{"formula": "Co4SiGe", "sg": "Pmc21", "xc": "DFT-PBEsol", "calculated Eg [eV]": 0.00}
{"formula": "C18H10Cl2P2O4", "sg": "P21/c", "xc": "r2SCAN+D3(BJ)", "lowest optical phonon frequency at Γ (imaginary shown as negative) [cm⁻¹]": 32.10}
{"formula": "Ni3Au", "sg": "I4/mmm", "case": "on the lattice of Ni3Cu", "xc": "HSE12s", "remark": "doubtful: the run may have ended in a false, metastable or unconverged electronic or spin state", "magnetic moment per atom [μB per atom]": 0.71, "observed": "unstrained Ni0.75Au0.25 (alloy, Fm-3m): saturation moment per atom = 0.32 μB (quenched solid solution, from saturation magnetisation extrapolated to 0 K)"}
{"formula": "SrCu", "sg": "P63/mmc", "xc": "SevenNet-l3i5 (machine-learned potential)", "bulk modulus B0 [GPa]": 27}
{"formula": "MgRh4Al3", "sg": "Cmmm", "xc": "DFT (r2SCAN)", "length of lattice vector a [angstrom]": 6.006, "unit-cell parameter b [angstrom]": 12.01, "c [angstrom]": 2.989, "mass per unit volume [g/cm³]": 7.961, "average nearest-neighbor distance [angstrom]": 2.578, "minimum first-shell coordination distance d_min of Rh [angstrom]": 2.563}
{"formula": "Si2H2Cl4", "sg": "P21/c", "case": "at 2 GPa", "xc": "SevenNet-0+D3(BJ) (machine-learned potential)", "lowest optical phonon frequency at Γ (imaginary shown as negative) [cm⁻¹]": 32.79}
{"formula": "Mg3Y4Ag", "sg": "P4/mmm", "case": "-1.5% biaxial strain in the (110) plane", "xc": "DFT-PBEsol", "D(E) averaged from about 0.2 eV below to about 0.2 eV above EF [states/eV per atom]": 1.035, "E_strained − E_unstrained [meV per atom]": 3.991, "⟨σ∥⟩ (tension positive) [GPa]": -1.677}
{"formula": "Mo3GaC2", "sg": "P63/mmc", "xc": "DFT-PBEsol", "ΔHf [eV/atom]": -0.10}
{"formula": "ZnHgSSe", "sg": "P3m1", "case": "biaxial ε∥ = -1.5%, (10-10) plane", "xc": "vdW-DF-C09", "lowest optical phonon frequency at Γ (imaginary shown as negative) [cm⁻¹]": 18.55}
{"formula": "Mg2Cd2S3Se", "sg": "Cmm2", "xc": "DFT (r2SCAN)", "bulk modulus B0 [GPa]": 58}
{"formula": "Ni2InCuSn4", "sg": "P-3m1", "xc": "DFT-PBEsol", "ΔHf [eV/atom]": -0.16}
{"formula": "Sr4Bi2O", "sg": "I4/mmm", "xc": "DFT-PBEsol", "ΔHf [eV/atom]": -1.53}
{"formula": "LiLuNiPb", "sg": "F-43m", "xc": "hybrid DFT (HSE06)", "conduction-band effective mass [m₀]": 0.46}
{"formula": "Ag2HgSiO4", "sg": "I-4", "xc": "DFT-PBEsol", "calculated Eg [eV]": 0.00}
{"formula": "La4AsSe3", "sg": "R-3m", "xc": "DFT (r2SCAN)", "remark": "doubtful: the k-mesh, or the interpolation on it, may be too coarse", "D(E) averaged from about 0.2 eV below to about 0.2 eV above EF [states/eV per atom]": 0.461}
{"formula": "VCo6Ge", "sg": "P4/mmm", "case": "(001)-plane biaxial strain: -1.5%, cell clamped out of plane", "xc": "DFT (LDA)", "magnetic moment per atom [μB per atom]": 0.37}
{"formula": "CuNiO2", "sg": "I4122", "case": "+1% biaxial strain in the (100) plane", "xc": "DFT-PBEsol", "volume [A^3/atom]": 10.1}
{"formula": "Ba3LaZn4", "sg": "P4/mmm", "xc": "DFT (r2SCAN)", "volume [A^3/atom]": 31.8}
{"formula": "Cd3PbTe4", "sg": "Pm-3m", "xc": "MACE-MPA-0 (machine-learned potential)", "volume [A^3/atom]": 30.6}
{"formula": "Ti3Au5", "sg": "P4/mmm", "case": "+0.75% [001]/[100] shear strain", "xc": "DFT (r2SCAN)", "magnetic moment per atom [μB per atom]": 0.30}
{"formula": "Pb4Cd2O4BrCl3", "sg": "P1", "case": "biaxial ε∥ = -0.75%, (010) plane", "xc": "r2SCAN+rVV10+SOC", "conduction-band effective mass [m₀]": 0.50}
{"formula": "WMoS4", "sg": "P-6m2", "xc": "rev-vdW-DF2", "calculated Eg [eV]": 0.88, "observed": "WMoS4 (alloy, P63/mmc): band gap = 1.4 eV (photoluminescence at ambient conditions)"}
{"formula": "Cr2VNb2N5", "sg": "P1", "case": "P1 ordering", "xc": "DFT-PBEsol", "remark": "doubtful: the cells may be in different spin or electronic states, so their differences needn't come from the stated change", "magnetic moment per atom [μB per atom]": 0.37}
{"formula": "InGaPSb", "sg": "Pmmm", "case": "on the lattice of InGaAsSb", "xc": "vdW-DF3-opt2", "calculated Eg [eV]": 0.00}
{"formula": "LiAsO2", "sg": "P4/nmm", "xc": "r2SCAN+D3(BJ)", "volume [A^3/atom]": 10.9}
{"formula": "TaV2Ni6Cd3", "sg": "Cmmm", "xc": "DFT-PBEsol", "D(E) averaged from about 0.4 eV below to about 0.4 eV above EF [states/eV per atom]": 0.816, "G_VRH [GPa]": 57.70, "Young's modulus (Voigt–Reuss–Hill average) [GPa]": 155.2, "ν_VRH": 0.345, "longitudinal wave velocity of the polycrystalline aggregate [km/s]": 4.928, "transverse sound velocity vt of the polycrystalline aggregate [km/s]": 2.395}
{"formula": "Ca3AlN3", "sg": "Cmcm", "xc": "SevenNet-l3i5 (machine-learned potential)", "volume [A^3/atom]": 15.9}
{"formula": "Ge13C3", "sg": "R3m", "xc": "PET-MAD-S 1.6 (machine-learned potential)", "lowest optical phonon frequency at Γ (imaginary shown as negative) [cm⁻¹]": 33.57}
{"formula": "MgIn2HfO6", "sg": "R-3", "case": "-1% [1-100] uniaxial strain", "xc": "hybrid DFT (HSE06)", "conduction-band effective mass [m₀]": 0.36}
{"formula": "NbIr2", "sg": "C2/m", "xc": "MACE-MPA-0 (machine-learned potential)", "volume [A^3/atom]": 15.5}
{"formula": "CdPbAs2", "sg": "I-42d", "xc": "AM05", "ΔHf [eV/atom]": 0.05}
{"formula": "Mg3TeSe2", "sg": "Immm", "case": "biaxial ε∥ = -1%, (010) plane", "xc": "WC", "volume [A^3/atom]": 22.3}